First-principles data

When Si2GeSn (P3m1) (-1.2% biaxial strain in the (10-10) plane) is calculated with SCAN, the N(E) within ~0.2 eV of E_F is 0.018 states/eV per atom.
When trigonal TaNb₂C₃ (P3̄m1, #164) (at the lattice parameters of TaNb₂N₃) is calculated with LAK, the N(E) within ~0.2 eV of E_F is 0.307 states/eV per atom.
We ran hybrid DFT (HSE06) on hexagonal BAs (P6̄m2, #187) and found that its computed minimum direct band gap is 1.082 eV. Experimentally, BAs (zinc blende, F-43m) has a smallest direct gap of 4.12 eV (300 K, spectroscopic ellipsometry).
We ran DFT (PBEsol) on tetragonal Ga₂AlP₃ (I4̄m2, #119) (-0.75% biaxial strain parallel to (001)) and found that its strain energy is 1.056 meV atom⁻¹ and its direction-averaged in-plane stress σ_ip (positive for tension) is -1.046 GPa.
When tetragonal NiCuAl₂ (P4/mmm, #123) (+0.5% biaxial strain parallel to (100)) is calculated with DFT (PBEsol), the min. optical phonon freq. at Γ (imag. as negative) is 149.9 1/cm.
We ran DFT (PBEsol) on tetragonal W₃MoS₁₂ (P4, #75) and found that its electron effective mass is 0.39 m₀.
When RbAgO (I4/mmm) (-1.5% biaxial strain in the (100) plane, other dimensions held) is calculated with PBE0@PBE, the computed minimum direct band gap is 3.721 eV.
We ran DFT (PBE) on monoclinic TaNbV₂O₁₀ (Pm, #6) (-0.5% biaxial strain parallel to (100)) and found that its computed minimum direct band gap is 1.712 eV.
We ran DFT (PBE) on tetragonal Ti₂TaRu₃ (P4/mmm, #123) (remark: doubtful) and found that its N(E) within ~0.2 eV of E_F is 0.577 states/eV per atom.
We ran DFT (PBEsol) on tetragonal RbCs₄I₃Br₂ (P4/mmm, #123) (remark: without LO-TO splitting) and found that its highest phonon wavenumber at q = 0 (without LO–TO splitting) is 103 1/cm.
We ran DFT (PBE) on VNbC2 (P-6m2) and found that its min. optical phonon freq. at Γ (imag. as negative) is 200.8 1/cm.
We ran SevenNet-0 (machine-learned potential) on SnO2 (P42/nmc) (on the lattice of ZrO2) and found that its C11 is 264.1 GPa, its C12 is 232.8 GPa, its C13 is 74.40 GPa, its C33 is 236.9 GPa and its C44 is -28.51 GPa.